First-principles data

We ran r²SCAN on Fe₃Ir intermetallic (Immm) and found that its calculated electronic band gap is 0.00 eV.

We ran rev-vdW-DF2 on C₅N₄ (R3c) (+6.75% shear strain between [1-100] and [11-20]) and found that its strain energy is 1.828 meV atom⁻¹ and its shear stress is 0.600 GPa.

When SiCl₃ (R3̄) (-0.8% biaxial strain in the (0001) plane) is calculated with rev-vdW-DF2, the strain energy is 0.513 meV atom⁻¹ and the average in-plane stress (tensile positive) is -0.194 GPa.

In experiments on unstrained CoPt (tetragonal, P4/mmm), the saturation moment per atom is 1.18 μB (low temperature). We ran MS0 on CoPt intermetallic (P3̄m1) (+0.5% biaxial strain in the (0001) plane) and found that its net magnetization is 1.13 Bohr magnetons per atom.

We ran PBEsol on SrMg₄O₅ (strontium magnesium oxide) (C2/m) (+3% biaxial strain in the (001) plane) and found that its directionally averaged hole effective mass (harmonic mean) is 0.856 m0, its strain energy is 11.34 meV atom⁻¹ and its average in-plane stress (tensile positive) is 5.297 GPa.

We ran PBEsol on RhCo₄NiGa₂ intermetallic (R3̄m) and found that its net magnetization is 0.74 Bohr magnetons per atom.

We ran PET-MAD-S 1.6 (machine-learned potential) on RhIn3 (Cmcm) (at 4 GPa) and found that its volume is 19.6 Å³/atom.

When Cs2NiF5 (P4/mmm) is calculated with HISS, the highest spin moment of any atom is 0.882 μ_B.

In experiments on TaC (Fm-3m), the volume is 11.04 Å³/atom (diffraction). When WC-type tantalum carbide is calculated with HSE06, the volume is 11.4 Å³/atom.

We ran PBEsol on CaRh2 (Fd-3m) and found that its lowest optical phonon frequency at Γ (imaginary shown as negative) is 95.87 cm^-1.

When ZrW₂CrC₄ (zirconium tungsten chromium carbide) (R3m) is calculated with PBEsol, the net magnetization is 0.16 Bohr magnetons per atom.

When Pb₃Zn₂Te₅ (lead zinc telluride) (R3̄m) is calculated with optPBE-vdW (remark: doubtful: it includes the strain energy of another functional's geometry), the enthalpy of formation is -0.29 eV atom⁻¹.

When V₃IrRh intermetallic (I4mm) is calculated with PBEsol, the density of states N(E) averaged over approximately EF ± 0.4 eV is 0.986 states/eV per atom and the energy relative to the ordered Cmmm structure is 2.134 meV atom⁻¹.

When Nb₃VAs₄Te₄ (C2) (at 2 GPa) is calculated with PBEsol+DMFT, the maximum PM-phase persistent d-shell moment is 1.757 μ_B and the largest instantaneous d-shell moment m_inst is 2.424 μ_B.

When MnCr6Ga6 (Immm) is calculated with PET-OMat-S (machine-learned potential), the modulus of rigidity (Hill average) is 66.32 GPa, the isotropic Young's modulus in the Voigt–Reuss–Hill (VRH) scheme is 169.7 GPa, the Voigt-Reuss-Hill Poisson ratio ν_VRH is 0.279, the aggregate compressional wave velocity VP is 5.539 km/s, the S-wave velocity of the polycrystalline material is 3.065 km/s and the ΘD (elastic) is 419.8 K.

We ran AM05 on FeCoB₂ (iron cobalt boride) (Pmc2₁) (remark: doubtful: the average over energy may be far from the value at the Fermi level itself, and can even change the other way) and found that its density of states N(E) averaged over approximately EF ± 0.2 eV is 0.603 states/eV per atom.